(010)-oriented SrRuSi<sub>2</sub> surface (P2<sub>1</sub>/m, monoclinic), 8.1 Å slab | HSE12s (remark: doubtful: it includes the strain energy of another functional's geometry) | surface formation energy: 1.2 J m⁻²
α-PbO2-type germanium dioxide | HISS | bulk modulus B<sub>0</sub>: 297 GPa [lab value: bulk modulus = 256 GPa (powder, diamond-anvil X-ray diffraction)]
BaIrZnIn (R3m) | r2SCAN | lattice parameter a: 4.458 Å | unit cell dimension c: 18.24 Å
Mg<sub>3</sub>Zn<sub>8</sub>Sn (P3m1, trigonal), neutral H<sub>i</sub> defect, simulation box of 36 atoms | r2SCAN | electronic DOS in a window of about ±0.4 eV centered on the Fermi energy: 0.262 states/eV per atom
SnGe<sub>5</sub>S<sub>3</sub>Te<sub>3</sub> (P1, triclinic) | HSE06 | computed largest energy gap near the Fermi level: 0.677 eV | computed E<sub>LUMO</sub> − E<sub>HOMO</sub>: 0.677 eV
Ca<sub>2</sub>VMnO<sub>7</sub> (Cm, monoclinic), neutral Va<sub>O</sub> defect (site 2 of 5), simulation box of 33 atoms | r2SCAN+rVV10 | net μ<sub>spin</sub> per cell: 8 Bohr magnetons | largest local magnetic moment (spin contribution): 2.354 Bohr magnetons
(101)-oriented Ag<sub>2</sub>TeI<sub>4</sub> surface (I4/m, tetragonal), 11.0 Å slab | optB88-vdW (remark: doubtful: it includes the strain energy of another functional's geometry) | surface formation energy: 0.2 J m⁻²
Pd<sub>5</sub>SnSe<sub>2</sub>, free-standing 2D crystal | r2SCAN | computed E<sub>LUMO</sub> − E<sub>HOMO</sub>: 0.000 eV
Be<sub>2</sub>Cl<sub>3</sub>I (Cm, monoclinic), neutral I<sub>Cl</sub> defect (site 2 of 3), simulation box of 36 atoms | DD-r2SCANH | computed largest energy gap near the Fermi level: 8.082 eV | computed E<sub>LUMO</sub> − E<sub>HOMO</sub>: 8.082 eV
mitrofanovite Pt<sub>3</sub>Te<sub>4</sub>, Ag<sub>Pt</sub> defect (next to 3 Pt and 3 Te), 1 of 12 replaced | PBEsol | energy of substitution: 1.1 eV
(100)-oriented BaMgAl<sub>2</sub>Si surface (Imm2, orthorhombic), 9.0 Å slab | HISS | electronic DOS in a window of about ±0.2 eV centered on the Fermi energy: 0.225 states/eV per atom
cubic niobium-tin, As<sub>Nb</sub> defect, 1 of 24 replaced | HSEsol | electronic DOS in a window of about ±0.4 eV centered on the Fermi energy: 0.673 states/eV per atom